Within GGA-PBE, a (010)-oriented Ta₂VCN₂ surface (Amm2, orthorhombic) (18.1 Å film) is found to have a near-Fermi-level density of states (DOS, window half-width ≈ 0.2 eV) of 0.506 states/eV per atom.
A two-dimensional crystal of CrSiTe₃ (chromium silicon tritelluride) was studied in WC, where its net magnetization equals 0.6 μB per atom.
Within HSE, K₂NiO₂ (potassium nickel oxide) (I4/mmm, tetragonal) is found to have a largest local magnetic moment (spin contribution) of 1.416 μB.
Within r²SCAN, tetragonal CaTiO3 (I4/mcm) is found to have a ΔHf of -3.5 eV atom⁻¹. Measurements on CaTiO3 (Pnma) find a formation enthalpy of -1660.6 kJ/mol (298 K).
Within r2SCAN+rVV10, a two-dimensional crystal of ZrSe₃ (zirconium triselenide) (P2₁/m, monoclinic) (1 layer) is found to have a conduction band minimum below the vacuum level of 4.8 eV.
The (111) surface plane of NiCu₂ intermetallic (Fm3̄m, cubic) (9.3 Å film) was studied in r²SCAN (remark: doubtful: it includes the strain energy of another functional's geometry), where its surface energy per unit area equals 1.3 J/m^2.
zinc-blende HfC (F-43m) was studied in GGA-PBE, where its computed energy band gap equals 0.3 eV.
Within r2SCAN+D3(BJ), a sheet of NiGa2S4 (P-3m1) (2 layers) (remark: not the ground state) is found to have a cleavage energy Ecl of 0.3 J/m^2.
Within GGA-PBE, the (100) surface plane of stishovite (silicon dioxide) (P4₂/mnm, tetragonal) (4.2 Å film) (remark: doubtful: it includes the strain energy of another functional's geometry) is found to have a surface energy per unit area of 1.0 J/m^2. In the lab, SiO2 (amorphous) shows a mean surface energy of 0.259 J/m² (296 K, surface enthalpy, dried precipitated silica gel, heat of solution calorimetry).
WAu intermetallic (Pm3̄m, cubic) was studied in LAK, where its computed energy band gap equals 0.0 eV.
Within HSE06@PBE, the Vac_{S}⁰ defect in proustite silver orthothioarsenite (28-atom cell) is found to have a computed largest spacing between adjacent energy levels near the Fermi level of 1.485 eV and a computed highest occupied to lowest unoccupied eigenvalue gap of 1.485 eV. Experiment gives undoped Ag3AsS3 (R3c) a band gap of 2.0 eV (approximate).
Within GGA-PBEsol, the Fe_{Pt} defect in PtNiCu₆ intermetallic (P4/mmm, tetragonal) (1 in 4) is found to have an energy of substitution of 1.3 eV.
Within GGA-PBE, a neutral Ag-on-Mg antisite in MgAg (R-3m) (32-atom cell, Mg-rich) (remark: doubtful: it includes the strain energy of another functional's geometry) is found to have a formation energy E_f of 0.0 eV.
The (001) surface of ScTaO4 (C2/m) (13.0 Å film) was studied in GGA-PBEsol, where its surface energy per unit area equals 0.7 J/m^2.
Within GGA-PBE, a neutral P vacancy in Au2PbP2 (Cmcm) (30-atom cell) is found to have an average outward displacement of the defect's nearest neighbors of 0.076 angstrom and a maximum host-atom displacement Δr_max of 1.953 angstrom.
The (010) surface of In2AuSb3 (Imm2) (14.0 Å film) was studied in PET-OMAD-S (machine-learned potential), where its surface energy per unit area equals 0.4 J/m^2.
The (0001) surface plane of FeCo₂ intermetallic (P3̄m1, trigonal) (6.2 Å film) was studied in GGA-PBE, where its surface energy per unit area equals 2.2 J/m^2.
In₅P₃Bi₂ (I4̄m2, tetragonal) was studied in MACE-MPA-0 (machine-learned potential), where its V/N equals 31 Å³/atom.
The Pb_{Nb} defect in Nb (niobium metal) (1 in 32) was studied in r²SCAN (remark: doubtful), where its energy of substitution equals 0.1 eV.
Within r2SCAN+D3(BJ), a sheet of Ga4SeS3 (Cm) (2 layers) (remark: doubtful) is found to have a VBM depth below vacuum of 6.1 eV.
Within GGA-PBE, a (100)-oriented γ-MoNi₃ surface (8.3 Å film) is found to have a WF of 5.0 eV.
Within GGA-PBE, the (11-20) surface of GeSi4C (P3m1) (5.5 Å film) (remark: doubtful: it includes the strain energy of another functional's geometry) is found to have a surface energy per unit area of 1.0 J/m^2.
Within HSE, a two-dimensional crystal of BN (boron nitride) (P6̄m2, hexagonal) (5 layers) is found to have a computed energy band gap of 5.7 eV. As measured, BN (P-6m2) has an optical gap of 6.15 eV (nanostructure, 1 layer, 4 K, deep-UV reflectance contrast).
Within r²SCAN, the Cd_{Na} defect (site 2 of 3) in Na₂TaO₃ (sodium tantalum oxide) (C2/m, monoclinic) (1 in 12) is found to have an energy of substitution of 3.9 eV.
Within GGA-PBEsol, Mg₂SnSiN₄ (I4̄, tetragonal) is found to have an elastic stiffness constant C13 of 131.2 GPa, an elastic stiffness constant C33 of 185.5 GPa and an elastic stiffness constant C44 of 124.3 GPa.
ordered CdS₀.₅Se₀.₅ (P3m1, trigonal) was studied in GGA-PBE, where its computed energy band gap equals 0.7 eV.
Within DFT-LDA, a (100)-oriented ordered Ga₀.₆Al₀.₄As surface (Imm2, orthorhombic) (8.1 Å film) is found to have a computed min. direct gap of 1.100 eV. Experimentally, Ga0.6Al0.4As (alloy, F-43m) has a band gap of 1.92 eV (film, 296 K, band-edge photoluminescence peak energy, composition by AES).
A neutral Br vacancy in vacancy-ordered double perovskite Rb2PtBr6 (Fm-3m) (36-atom cell) was studied in PBE0, where its computed largest spacing between adjacent energy levels near the Fermi level equals 2.424 eV, its computed highest occupied to lowest unoccupied eigenvalue gap equals 2.424 eV, its net magnetic moment of the simulation cell (spin only) equals 1 μB and its largest local magnetic moment (spin contribution) equals 0.494 μB.
Within PBE+D3(BJ), a two-dimensional crystal of 1T-hafnium disulphide (P3̄m1, trigonal) (1 layer) is found to have an average nearest-neighbor distance of 2.541 angstrom, a height difference Δz between the highest and lowest atoms of 2.908 angstrom and a unit-cell parameter a of 3.610 angstrom.
In2AlP2Sb (Imm2) was studied in GGA-PBEsol, where its V/N equals 26 Å³/atom.
Ta₄Fe₄BiSb₃ (tantalum iron bismuth antimonide) (P4̄3m, cubic) was studied in MACE-MPA-0 (machine-learned potential), where its ΔHf equals -0.1 eV atom⁻¹.
Within DFT-LDA, a neutral S-on-Se antisite in a sheet of SnPbSSe (36-atom cell) (remark: doubtful) is found to have a VBM depth below vacuum of 4.8 eV.